## tetragonal ordered Cd₀.₇₅Hg₀.₂₅S₀.₇₅Se₀.₂₅ (space group P4/mmm)
TM results
calculated band gap: 0.00 eV

## cubic TiTaRe₄ (space group F4̄3m)
r2SCAN meta-GGA results
calculated band gap: 0.00 eV

## Pb3ZnSeTe3 (space group P3m1)
TASK results
calculated band gap: 1.62 eV

## rhombohedral BaAl₂TiO₆ (space group R32)
B3PW91 results
calculated band gap: 3.29 eV

## hexagonal AuCuFe₂O₄ (space group P6̄m2), biaxial ε∥ = +2.4%, (0001) plane
DFT (PBEsol) results
remark: doubtful: it relaxed to a cell whose proportions differ from the given one's by over 8%
calculated band gap: 0.00 eV

## trigonal Sn₃SSe₂Te₃ (space group P3m1), fixed Pt₃SSe₂Te₃ cell
HSEsol results
calculated band gap: 0.00 eV

## monoclinic Ag₆Ge₂O₇ (space group P2₁), -2% uniaxial deformation along [001]
HSE06 hybrid DFT results
calculated band gap: 1.27 eV

## Ba3CaS4 (space group P4/mmm), on the lattice of Ba3CaSe4
HSE06 hybrid DFT results
calculated band gap: 3.24 eV

## monoclinic Ca₂Ti₂SnO₈ (space group C2/m)
mBEEF results
calculated band gap: 3.55 eV

## monoclinic HfGeSi₂O₈ (space group Pm)
LAK results
calculated band gap: 2.84 eV

## triclinic C₁₀H₆O₂ (space group P1̄)
HSE06+D3 results
calculated band gap: 3.83 eV

## monoclinic YAgS₂ (space group C2/m)
HSE06 hybrid DFT results
calculated band gap: 3.07 eV

## orthorhombic ordered W₀.₇₅Mo₀.₂₅Se₁.₅Te₀.₅ (space group Pmm2)
rev-vdW-DF2 results
calculated band gap: 0.80 eV

## tetragonal ordered Ga₀.₆Al₀.₄P₀.₄Sb₀.₆ (space group I4̄m2), applied [110]–[001] shear of +4.5%
B1WC results
calculated band gap: 0.89 eV

## hexagonal CsHgNO₃Cl₂ (space group P6₃/mmc)
HSE06 hybrid DFT results
remark: doubtful: it relaxed to a cell whose proportions differ from the given one's by over 8%
calculated band gap: 4.65 eV
experimental value: band gap 3.1 eV

## rhombohedral N (space group R3̄c)
RS-DDH results
remark: doubtful: the pseudopotential, basis or grid may have caused an error
calculated band gap: 13.94 eV
experimental value: N2 (Pa-3): optical gap 8.5 eV (film, 6 K, VUV absorption)

## Y2Cu2Te (space group P-6m2)
HSE06 hybrid DFT results
calculated band gap: 0.00 eV

## Ca8Mg5Zn (space group Cmmm)
r2SCAN meta-GGA results
calculated band gap: 0.00 eV

## tetragonal TiMo₂SiN₂ (space group P4mm)
LAK results
calculated band gap: 0.00 eV

## monoclinic ordered YAuSi₀.₂₅Ge₀.₇₅ (space group Cm)
HSE06 hybrid DFT results
calculated band gap: 0.00 eV

## tetragonal IrPtCu₃Al₅ (space group P4mm)
HSE06 hybrid DFT results
calculated band gap: 0.00 eV

## tetragonal LaNiPtSn₂ (space group P4/nmm)
r2SCAN meta-GGA results
calculated band gap: 0.00 eV

## ZnGa₂O₄ spinel, -0.8% uniaxial deformation along [001]
RS-DDH results
calculated band gap: 4.95 eV

## monoclinic Sn₆Ge₇Pb₃ (space group Pm), P = 1 GPa
TASK results
calculated band gap: 0.00 eV

## PbRhO3 (space group P63/mmc), on the lattice of BaRhO3
HSE06 hybrid DFT results
calculated band gap: 0.00 eV

## rhombohedral KTaO₂ (space group R3m)
DFT-LDA results
calculated band gap: 1.31 eV

## trigonal Sn₂NiF₆ (space group P3̄), spin-polarized, FM
BEEF-vdW results
calculated band gap: 1.59 eV

## rhombohedral GeBi₂Te₄ (space group R3̄m), -2.4% uniaxial deformation along [112̄0]
rVV10 results
calculated band gap: 0.51 eV
experimental value: unstrained GeBi2Te4 (R-3m): band gap 0.18 eV

## LiLuF4 (space group P2/c)
LDA+SOC results
calculated band gap: 6.21 eV
experimental value: LiLuF4 (scheelite, I41/a): band gap 11.0 eV

## double perovskite LiLa₂TaO₆
DD-RSH-CAM results
calculated band gap: 6.90 eV

## monoclinic LuScGe₂O₇ (space group C2)
DFT-LDA results
calculated band gap: 3.94 eV

## Zr2Rh4CoNi (space group Cmmm)
DFT (PBEsol) results
calculated band gap: 0.00 eV